Simulation summary

When NbPd3 (I4/mmm) is measured, the volume is 14.90 Å³/atom (diffraction). At the PET-OMat-S (machine-learned potential) level, D022 NbPd3 (I4/mmm) shows a V/N of 15.7 Å³/atom.

According to r2SCAN, Cd2SbVAs4 (Pmm2) has a ρ of 5.360 g/cc, a nearest-neighbor distance averaged over all atoms of 2.502 Å, a lattice parameter a of 4.189 Å, a b lattice parameter of 8.681 Å, a c of 5.941 Å and a mean distance d_avg of the 4 nearest atoms from the V site of 2.348 Å.

According to HSE06@PBE, Cd2ZnS2Se (Imm2) (-0.8% equibiaxial strain in (010)) has a calculated band gap of 1.74 eV.

At the MACE-MPA-0 (machine-learned potential) level, PtIrSi (Pm) shows a V/N of 14.4 Å³/atom.

At the PBE level, Te (Pm-3m) shows a N(E) within ~0.2 eV of E_F of 0.572 states/eV per atom and a mean Fermi velocity ⟨v_F⟩ of 15.57 10⁵ m/s.

According to PBE, Ca5Ni2Sb (I4/mcm) has a lattice parameter a of 7.652 Å and a c of 14.82 Å.

At the PBEsol level, SnGeSiSe6 (P2) (+1.6% biaxial strain in the (100) plane) shows a lattice parameter a of 6.767 Å, a b lattice parameter of 7.714 Å, a c of 7.071 Å, a ρ of 3.585 g/cc, a nearest-neighbor distance averaged over all atoms of 2.357 Å and a min. Ge–1NN distance of 2.385 Å.

According to HSEsol, Ag2TaNbO6 (R3) (P = 6 GPa) has a calculated band gap of 2.68 eV.

At the PBEsol level, LaYAl2O6 (I-42m) (ε_[100] = -0.8%, uniaxial) shows a calculated min. direct gap of 3.563 eV.

According to PBEsol, pyrite-type CdS2 (uniaxial [111] strain of +3%, laterally clamped) (remark: doubtful) has a static dielectric constant ε_0 of 15.3.

According to PBEsol, ordered NaBr0.75Cl0.25 (Pm-3m) (P = 1 GPa) has a lattice parameter a of 5.782 Å, a ρ of 3.153 g/cc, a nearest-neighbor distance averaged over all atoms of 2.891 Å, a min. Na–1NN distance of 2.891 Å, a longest center-to-vertex distance in the Na coordination polyhedron of 2.891 Å and a relative volume variation of -4.005 %.

At the PBE level, TaNb3As2P2 (Cm) (ε_[010] = -2.4%, uniaxial) shows a lowest q = 0 optical phonon frequency ν_opt (minus sign if imaginary) of 125.3 1/cm.